Calculated properties

1. YHfSb (P4/nmm): r²SCAN C33 167.9 GPa, C44 47.34 GPa, Poisson's ratio (Hill) 0.282, longitudinal sound velocity vl (polycrystalline) 4.229 km/s, aggregate shear-wave velocity VS 2.329 km/s, Debye temperature ΘD from the average sound velocity 264.3 K
2. Ti₂NbMoSe₈ (Cm), +1.5% biaxial strain in the (100) plane, other dimensions held: r²SCAN+rVV10 electronic density of states near the Fermi level (within about 0.4 eV) 0.389 states/eV per atom, spin polarisation near the Fermi level 7.09 %, largest local magnetic moment (spin contribution) 1.013 Bohr magnetons
3. TaNb₂VO₁₀ (Cm), at 8 GPa: WC theoretical energy band gap 1.42 eV
4. Ta2IrCo3Ni2 (Cmmm): AM05 magnetic moment per atom 0.18 Bohr magnetons per atom
5. CsCN (Pmmn): r²SCAN+SOC (remark: doubtful) orientationally averaged effective hole mass (harmonic average) 2.372 m0
6. C₂₀H₂₈Br₂O₄ (P2₁/c): rVV10 theoretical energy band gap 3.70 eV
7. Pb2FeH6 (Fm-3m): DFT-LDA (remark: without LO-TO splitting) highest phonon wavenumber at q = 0 (without LO–TO splitting) 1654 cm⁻¹
8. Cu₂ZnSnSe₂Te₂ (C2), +1.5% uniaxial strain along [001]: r²SCAN energy relative to the unstrained structure 0.762 meV/atom, σ_uniaxial (tensile > 0) 0.668 GPa
9. LuPd3B (Pm-3m): PBEsol+SOC electronic density of states near the Fermi level (within about 0.2 eV) 0.553 states/eV per atom
10. LiMg₂AlSe₄ (I4̄): SevenNet-l3i5 (machine-learned potential) C44 21.08 GPa, Poisson's ratio (Hill) 0.323, longitudinal sound velocity vl (polycrystalline) 4.254 km/s, aggregate shear-wave velocity VS 2.177 km/s, Debye temperature ΘD from the average sound velocity 247.5 K
11. CrMn₂Ni (Fm3̄m): r²SCAN (remark: doubtful) ΔHf 0.39 eV per atom
12. HfZrTa₄Mo₂C₆ (Pm), -0.75% biaxial strain in the (010) plane: HSE12s theoretical energy band gap 0.00 eV
13. MgZnSSe (Pm), -0.8% biaxial strain in the (001) plane: GW (G0W0@r²SCAN) theoretical energy band gap 3.62 eV
14. Hf₆PtSn (P3̄): r²SCAN a-axis lattice constant 7.718 Å, c lattice constant 9.499 Å, ρ 14.08 g cm⁻³, mean distance to the closest neighbouring atom 2.792 Å
15. NaAlS₂ (R3̄m), on the lattice of AgAlS2: HSE conduction-band effective mass 0.31 m0
16. RbTiPO5 (Pna21): r²SCAN lowest ω_opt(Γ) (< 0 if imaginary) 51.43 cm⁻¹
17. La₄PdO₇ (C2/m): PET-OMAD-S (machine-learned potential) cell volume per atom 15.3 Å³/atom [experiment: volume 15.51 Å³/atom (diffraction)]
18. NaP₃O₈ (C2/m), -2% uniaxial strain along [001]: DSH theoretical energy band gap 9.34 eV
19. Ba2SrCoSe6 (Fm-3m): TM electronic density of states near the Fermi level (within about 0.2 eV) 1.278 states/eV per atom, spin polarisation near the Fermi level -25.78 %, largest local magnetic moment (spin contribution) 0.257 Bohr magnetons
20. B3P2As (Pmm2): PET-OMat-S (machine-learned potential) (remark: without LO-TO splitting) highest phonon wavenumber at q = 0 (without LO–TO splitting) 778 cm⁻¹
21. MgCdHg2Se4 (P3m1), P3m1 order with 10% unlike pairs: PET-OMat-S (machine-learned potential) energy relative to the P3m1 ordering with 20% unlike pairs -0.879 meV/atom
22. CaTiPb₂O₆ (F4̄3m): SevenNet-0 (machine-learned potential) lowest ω_opt(Γ) (< 0 if imaginary) -203.4 cm⁻¹
23. Bi₃O₄Br (P4/mmm): vdW-DF3-opt2 cell volume per atom 18.1 Å³/atom [experiment: Bi3O4Br (Pnna): volume 19.23 Å³/atom (diffraction)]
24. CdHg₃STe₃ (Amm2): Stillinger-Weber (force field) (remark: without LO-TO splitting) highest phonon wavenumber at q = 0 (without LO–TO splitting) 334 cm⁻¹